1. Ti7Co3 (P63mc): DFT-r2SCAN states at the Fermi level per eV per atom of its element (Ti 3d) 0.95, states at the Fermi level per eV per atom of its element (Co 3d) 0.46
2. Fr2NaInCl6 (Fm-3m, no. 225): r²SCAN+rVV10 electrons per atom (filled shells, In 5s) 0.8, band centre from the valence band top (filled shells, In 5s) -5.91 eV, electrons per atom (filled shells, In 5p) 1.4, electrons per atom (filled shells, Cl 3p) 5.6, band centre from the valence band top (filled shells, Cl 3p) -0.98 eV
3. Ta5Al3B (P63/mcm, no. 193): DFT-r2SCAN energy of formation -0.45 eV per atom
4. Y2TiPd9 (P4/mmm, no. 123): DFT-r2SCAN states at the Fermi level 0.32 per eV per atom
5. Ba2TaWO6 (Fm-3m): r²SCAN+U mean Bader basin volume (Ba) 21.4 Å³, mean Bader basin volume (Ta) 8.9 Å³, mean Bader basin volume (W) 12.4 Å³, mean Bader basin volume (O) 12.5 Å³
6. lithium niobate-type magnesium titanate: r²SCAN shifted to the HSE06 gap refractive index at long wavelengths 2.09, electronic permittivity 4.36, refractive index at 589 nm 2.14, birefringence at long wavelengths 0.121, birefringence at 589 nm 0.133, Abbe number 27 [lab value: MgTiO3 (geikielite (hexagonal), R-3): refractive index 2.19 (mean index)]
7. Fe2SeS3 (Pm): DFT-r2SCAN bulk modulus 146 GPa
8. La2CoAgGa (P21/m, no. 11): DFT-r2SCAN electrons per atom (filled shells, La 5d) 2.2, band centre from the Fermi level (filled shells, La 5d) -1.83 eV, electrons per atom (filled shells, La 4f) 0.2, band centre from the Fermi level (filled shells, La 4f) -1.46 eV, electrons per atom (filled shells, Co 3d) 7.8, band centre from the Fermi level (filled shells, Co 3d) -2.10 eV
9. Ta2NbZn (P4/mmm, no. 123): DFT-r2SCAN states at the Fermi level 0.79 per eV per atom
10. Pt2BrCl (R3m): r²SCAN+rVV10 nearest neighbours (Pt–Cl) 2.49 Å, nearest neighbours (Pt–Pt) 2.56 Å, nearest neighbours (Pt–Br) 2.57 Å
11. Hf2CoNi (Fm-3m, no. 225): DFT-r2SCAN magnetisation 0.073 T, spin polarisation at Fermi level 6 %
12. Mg2Pd4Pt2B (I4/mmm, no. 139): DFT-r2SCAN states at the Fermi level per eV per atom of its element (Pd 4d) 0.29, states at the Fermi level per eV per atom of its element (Pt 5d) 0.44, states at the Fermi level per eV per atom of its element (B 2p) 0.20
13. CsScH2As2O8 (P-1, no. 2): DFT-r2SCAN volume 14.2 Å³ per atom [lab value: CsScH2As2O8 (P21/c): volume 13.90 Å³/atom (293 K, diffraction)]
14. ZrMoAl (Amm2, no. 38): DFT-r2SCAN width of hyperbolic range 0.00 eV, mean interband ε2 from 800 to 2500 nm 52
15. Ac3Al2MoO9 (P-3m1, no. 164): r²SCAN+U energy of formation -3.41 eV per atom
16. NiPd5Pt6 (Immm, no. 71): DFT-r2SCAN nearest neighbours (Ni–Pt) 2.70 Å, nearest neighbours (Pd–Pt) 2.70 Å, nearest neighbours (Pd–Pd) 2.73 Å